Computed values

rhombohedral Al1 Mo1 O3 (R3̄) / r²SCAN / E_f -2.5 eV per atom
orthorhombic Cl6 Mn1 Te1 (Pnn2) / r2SCAN+rVV10 / E_f -1.1 eV per atom
Ni2Rh2Zn (I4/mmm) / r²SCAN / E_f -0.1 eV per atom
tetragonal vanadium dioxide (I4₁/amd) / r2SCAN+U / E_f -2.4 eV per atom; vs measured: VO2 (α): formation enthalpy -715.5 kJ/mol, or -2.4718 eV/atom (298 K)
cubic C1 Cr1 Mn1 Ti3 V1 (F4̄3m) / r²SCAN / E_f -0.3 eV per atom
orthorhombic Au1 Cu1 Ge1 Se3 (Iba2) / r2SCAN+rVV10 / E_f -0.2 eV per atom
Mo3CrC3 (Pca21) / r²SCAN / E_f 0.0 eV per atom
TiTaNb4Mn9Sn5 (I-4) / r²SCAN / E_f -0.1 eV per atom
rhombohedral Ge1 Si3 (R3̄m) / r²SCAN / E_f 0.0 eV per atom
LuScVFe3 (P213) / r²SCAN / E_f -0.1 eV per atom
orthorhombic Al1 Cr2 N4 Ti1 (Imma) / r²SCAN / E_f -1.2 eV per atom
tetragonal Ni3 Pd6 Sb1 (P4/nmm) / r²SCAN / E_f -0.1 eV per atom
monoclinic aluminum selenide (C2/m), ISPIN = 1 / r2SCAN+rVV10 / E_f -1.0 eV per atom; vs measured: Al2Se3 (phase not stated): formation enthalpy -129 kcal/mol (298 K)
B2 ScPt (Pm-3m) / r²SCAN / E_f -1.3 eV per atom; vs measured: formation enthalpy -1.086 eV/atom
MnAuSi2 (P1) / r²SCAN / E_f -0.1 eV per atom
tetragonal Ca4 N1 O4 Sc1 (I4/mmm) / r2SCANh / E_f -2.9 eV per atom